Comparing methods with experiment: lattice constant c

### Na2Fe2OSe2 (I4/mmm)
| source | value | notes |
|---|---|---|
| r²SCAN | 14.65 Å | calculated |
| PBEsol | 14.69 Å | calculated |
| expt. | 14.67 Å | single crystal, 295 K, X-ray diffraction |

### Ba2CuO2Br (R-3m)
| source | value | notes |
|---|---|---|
| LDA | 28.52 Å | calculated |
| PBEsol | 29 Å | calculated |
| r²SCAN | 29.33 Å | calculated |
| expt. | 29.417 Å | diffraction |

### BaFeSi4O10 (P4/ncc)
| source | value | notes |
|---|---|---|
| r²SCAN | 16.21 Å | calculated |
| LDA | 15.98 Å | calculated |
| PBEsol | 16.23 Å | calculated |
| expt. | 16.077 Å | diffraction |
| expt. | 16.05 Å | gillespite, X-ray diffraction |
| expt. | 16.08 Å | - |

### ThMn2Ge2 (I4/mmm)
| source | value | notes |
|---|---|---|
| PBEsol | 10.69 Å | calculated |
| expt. | 10.924 Å | ThCu2Si2 type, 293 K |

### Rb2IrF6 (P-3m1)
| source | value | notes |
|---|---|---|
| PBE | 4.971 Å | calculated |
| expt. | 4.79 Å | hexagonal, X-ray powder diffraction |
| expt. | 4.799 Å | trigonal, powder, 295 K, synchrotron XRPD |
| expt. | 4.794 Å | 296 K, diffraction |

### SnB2O3F2 (P31m)
| source | value | notes |
|---|---|---|
| HSE06 | 4.892 Å | calculated |
| r²SCAN+rVV10 | 4.67 Å | calculated |
| rVV10 | 4.741 Å | calculated |
| expt. | 4.762 Å | single crystal, single-crystal X-ray diffraction |

### K3Cu3P2 (R-3m)
| source | value | notes |
|---|---|---|
| HSE06 | 19.96 Å | calculated |
| PBEsol | 19.82 Å | calculated |
| r²SCAN | 19.95 Å | calculated |
| expt. | 19.93 Å | diffraction |

### corundum-type Rh2O3
| source | value | notes |
|---|---|---|
| r²SCAN | 13.89 Å | calculated |
| HSE06 | 13.85 Å | calculated |
| LDA | 13.68 Å | calculated |
| expt. | 13.81 Å | powder |